Computed values

- Sn2ZnSeTe2 (P3m1): rSCAN computed lowest direct bandgap 0.930 eV
- Si$_2$GeO$_6$ (C222, no. 21), ε$_{biax}$ = -0.8% in the (001) plane: BLYP computed lowest direct bandgap 4.771 eV
- chromium tantalate (Pmn2$_1$, no. 31), AFM, alternating (001) planes: r2SCANh computed lowest direct bandgap 2.069 eV, largest local spin magnetic moment μ$_{spin}$ 2.287 Bohr magnetons; vs experiment: CrTaO4 (alloy, P42/mnm): band gap 2.82 eV (UV-vis diffuse reflectance)
- GeSiO2S2 (C2): revPBE+D3(BJ) computed lowest direct bandgap 2.352 eV
- ordered Ge$_{0.5}$Si$_{0.5}$O$_2$ (P6$_3$, no. 173), uniaxially strained by +1.5% along [0001]: DFT-PBEsol computed lowest direct bandgap 4.355 eV
- ordered Sn$_{0.5}$Si$_{0.5}$O$_2$ (Cmmm, no. 65), pressurized to 8 GPa: hybrid DFT (HSE06) computed lowest direct bandgap 4.080 eV
- K$_2$TaNbO$_6$ (P4/mmm, no. 123): GW (G0W0@PBE) computed lowest direct bandgap 3.069 eV
- InGaAlP3 (P3m1): GW (G0W0@PBE) computed lowest direct bandgap 1.850 eV